DFT results

crystal & space group & case & method & calculated band gap [eV] & expt. \\
\hline
monoclinic RuNiZnCa₂ & Cm, monoclinic & - & DFT (PBEsol) & 0.00 & - \\
tetragonal SnAl₄As₂Se & I-42m, tetragonal & - & evGW0@r2SCAN & 1.51 & - \\
rhombohedral CoCu₃ & R-3m, rhombohedral & - & TM & 0.00 & - \\
Sr2Zn3CdO6 & C2 & - & GW (G0W0@PBEsol) & 2.09 & - \\
trigonal Al₂GaN₃ & P3m1, trigonal & -3% [0001] uniaxial strain, lateral dimensions fixed & LDA (VWN) & 3.10 & Al2GaN3 (alloy, P63mc): band gap 4.87 eV (film, optical transmittance and reflectance) \\
tetragonal SnCdNa₂S₄ & I-4, tetragonal & - & DD-r2SCANH & 3.90 & - \\
hexagonal TaNaSe₂ & P-6m2, hexagonal & - & PBE0-1/3 & 1.78 & - \\
VWPt2 & Cmmm & - & HSE06 hybrid DFT & 0.00 & - \\